DFT results

Task: estimate the r²SCAN+rVV10 result for Ta$_3$In$_2$Cl$_9$ (C2/m).
Answer: rate of change of the band gap with pressure -39.3 meV/GPa, calculated slope of E$_g$ versus the natural logarithm of volume 0.81 eV, calculated volume deformation potential of the minimum direct band gap 0.88 eV and bulk modulus of elasticity 20.7 GPa

Q: What does r²SCAN+U give for MoTaMg$_2$O$_6$ (R3)?
A: The rate of change of the band gap with pressure is -8.6 meV/GPa, the calculated slope of E$_g$ versus the natural logarithm of volume is 1.58 eV, the calculated volume deformation potential of the minimum direct band gap is 1.01 eV, the log-log slope of magnetic moment versus volume is 0.13 and the bulk modulus of elasticity is 183 GPa.

Task: estimate the r2SCAN result for Sc$_2$Cu$_2$Sr$_3$O$_5$Se$_2$ (I4/mmm).
Answer: rate of change of the band gap with pressure 74.5 meV/GPa, calculated slope of E$_g$ versus the natural logarithm of volume -6.76 eV, calculated volume deformation potential of the minimum direct band gap -6.76 eV and bulk modulus of elasticity 90.7 GPa

Q: What does r²SCAN+U give for Zr$_2$CrBa$_3$O$_9$ (C2/m)?
A: The rate of change of the band gap with pressure is -0.1 meV/GPa, the calculated slope of E$_g$ versus the natural logarithm of volume is 0.02 eV, the calculated volume deformation potential of the minimum direct band gap is 0.02 eV, the log-log slope of magnetic moment versus volume is 0.61 and the bulk modulus of elasticity is 165 GPa.

Q: What does r2SCAN give for GaNa$_3$B$_4$O$_9$ (P2$_1$/m)?
A: The rate of change of the band gap with pressure is 78.7 meV/GPa, the calculated slope of E$_g$ versus the natural logarithm of volume is -4.77 eV, the calculated volume deformation potential of the minimum direct band gap is -4.77 eV and the bulk modulus of elasticity is 60.6 GPa.

Task: estimate the r²SCAN+U result for FeCu$_2$Ba$_2$F$_{12}$ (P$\bar{1}$).
Answer: rate of change of the band gap with pressure -2.4 meV/GPa, calculated slope of E$_g$ versus the natural logarithm of volume 0.15 eV, calculated volume deformation potential of the minimum direct band gap 0.14 eV, log-log slope of magnetic moment versus volume -0.01 and bulk modulus of elasticity 63.8 GPa

Q: What does r2SCAN give for Sn$_2$Pd$_2$NbY (Pmn2$_1$)?
A: The rate of change of the band gap with pressure is 6.0 meV/GPa, the calculated slope of E$_g$ versus the natural logarithm of volume is -0.70 eV, the calculated volume deformation potential of the minimum direct band gap is -0.56 eV and the bulk modulus of elasticity is 115 GPa.

Q: What does r2SCAN give for Fe$_2$KAs$_2$ (I4/mmm)?
A: The rate of change of the band gap with pressure is -50.0 meV/GPa, the calculated slope of E$_g$ versus the natural logarithm of volume is 1.76 eV, the calculated volume deformation potential of the minimum direct band gap is 1.27 eV, the log-log slope of magnetic moment versus volume is 0.37 and the bulk modulus of elasticity is 35.2 GPa.
In the lab, it shows a bulk modulus of 40 GPa (tetragonal ThCr2Si2-type, powder, 300 K, high-pressure synchrotron XRD).

Task: estimate the r2SCAN result for Ir$_2$TiZrSb$_2$ (Pm).
Answer: rate of change of the band gap with pressure 5.3 meV/GPa, calculated slope of E$_g$ versus the natural logarithm of volume -0.88 eV, calculated volume deformation potential of the minimum direct band gap -0.87 eV and bulk modulus of elasticity 166 GPa

Task: estimate the r2SCAN result for HfS (I4$_1$md).
Answer: rate of change of the band gap with pressure -7.1 meV/GPa, calculated slope of E$_g$ versus the natural logarithm of volume 1.14 eV, calculated volume deformation potential of the minimum direct band gap 1.09 eV and bulk modulus of elasticity 161 GPa

Task: estimate the r2SCAN result for orthorhombic K2ZnSiO4 (Pca2_1).
Answer: rate of change of the band gap with pressure 65.0 meV/GPa, calculated slope of E$_g$ versus the natural logarithm of volume -4.49 eV, calculated volume deformation potential of the minimum direct band gap -5.11 eV and bulk modulus of elasticity 69.0 GPa

Q: What does r²SCAN+rVV10 give for C$_{12}$H$_{10}$ClIN$_2$ (P$\bar{1}$)?
A: The rate of change of the band gap with pressure is 71.2 meV/GPa, the calculated slope of E$_g$ versus the natural logarithm of volume is -0.85 eV, the calculated volume deformation potential of the minimum direct band gap is -0.91 eV and the bulk modulus of elasticity is 11.9 GPa.

Task: estimate the r²SCAN+rVV10 result for C$_{10}$H$_{14}$MgN$_4$O$_8$ (P$\bar{1}$).
Answer: rate of change of the band gap with pressure -53.6 meV/GPa, calculated slope of E$_g$ versus the natural logarithm of volume 0.92 eV, calculated volume deformation potential of the minimum direct band gap 0.65 eV and bulk modulus of elasticity 17.2 GPa

Q: What does r2SCAN give for ScAgSe$_2$ (P2$_1$2$_1$2$_1$)?
A: The rate of change of the band gap with pressure is -40.1 meV/GPa, the calculated slope of E$_g$ versus the natural logarithm of volume is 2.55 eV, the calculated volume deformation potential of the minimum direct band gap is 2.55 eV and the bulk modulus of elasticity is 63.6 GPa.

Task: estimate the r²SCAN+U result for Fe$_3$LaCa$_2$O$_8$ (Pmc2$_1$).
Answer: rate of change of the band gap with pressure -20.9 meV/GPa, calculated slope of E$_g$ versus the natural logarithm of volume 3.11 eV, calculated volume deformation potential of the minimum direct band gap 2.37 eV, log-log slope of magnetic moment versus volume 0.10 and bulk modulus of elasticity 149 GPa

Q: What does r²SCAN+rVV10 give for C32H24N2O8Rh2 (C2/m)?
A: The rate of change of the band gap with pressure is 112 meV/GPa, the calculated slope of E$_g$ versus the natural logarithm of volume is -0.70 eV, the calculated volume deformation potential of the minimum direct band gap is -0.71 eV and the bulk modulus of elasticity is 6.2 GPa.